Simulation summary

1. TaIrCu2 in I4/mmm: r2SCAN volume per atom 13.8 A^3/atom
2. Sr₃PN in Cm: PET-OMat-S (machine-learned potential) volume per atom 28.2 A^3/atom
3. VNi in Cmmm: SevenNet-l3i5 (machine-learned potential) volume per atom 11.9 A^3/atom
4. ScNbCo₄ in F-43m, -1% biaxial strain in the (110) plane: rMS-RPBEl volume per atom 12.5 A^3/atom
5. half-Heusler HfPdSn in F-43m, at 1 GPa: BEEF-vdW volume per atom 21.5 A^3/atom; vs experiment: HfPdSn (F-43m) at ambient pressure: volume 20.83 Å³/atom (diffraction)
6. Na₂PbGeS₄ in I-42m: r2SCAN+rVV10+SOC volume per atom 23.7 A^3/atom
7. RbScGeBr3Cl3 in P1: r2SCAN volume per atom 33.8 A^3/atom
8. AgPS in Pnma, +1.2% biaxial strain in the (001) plane: r2SCAN volume per atom 21.0 A^3/atom
9. ordered Mg₀.₂₅Cd₀.₇₅Se₀.₂₅Te₀.₅S₀.₂₅ in Pm: r2SCAN volume per atom 30.5 A^3/atom
10. Rb₂CaMgSb₂ in P-4m2: SOGGA volume per atom 36.0 A^3/atom
11. LaTeCl in P4/nmm: WC volume per atom 27.5 A^3/atom
12. SnTaNbS₆ in Cm: PBEsol volume per atom 23.5 A^3/atom
13. TiVSi in P4/nmm: HSEsol volume per atom 13.9 A^3/atom
14. CuAlSeTe in I212121: PBEsol volume per atom 24.0 A^3/atom
15. Ca3Ga2O6 in I4/mmm: LDA volume per atom 11.9 A^3/atom
16. ordered InP₀.₂₅As₀.₂₅Sb₀.₅ in Pmm2: PBEsol volume per atom 30.5 A^3/atom
17. GdCuOSe in P4/nmm, +0.75% uniaxial strain along [100]: PBEsol volume per atom 16.1 A^3/atom
18. PdSi2 in Fm-3m: LAK volume per atom 16.4 A^3/atom
19. SrBrI in C2/m: r2SCAN+rVV10 volume per atom 41.3 A^3/atom
20. ordered Cs₀.₅Rb₀.₅CaBi in P4mm: r2SCAN volume per atom 44.5 A^3/atom
21. Nb₂AlC in R-3m, -1.5% biaxial strain in the (0001) plane: PBEsol volume per atom 14.3 A^3/atom
22. BeAg2TiSe4 in I-4, at 2 GPa: SevenNet-0 (machine-learned potential) volume per atom 23.2 A^3/atom
23. Ag2GeS2Se in Cmc21: r2SCAN volume per atom 23.5 A^3/atom
24. t-zirconium dioxide, +1% uniaxial strain along [100]: TM volume per atom 11.4 A^3/atom; vs experiment: unstrained ZrO2 (P42/nmc): volume 11.13 Å³/atom (diffraction)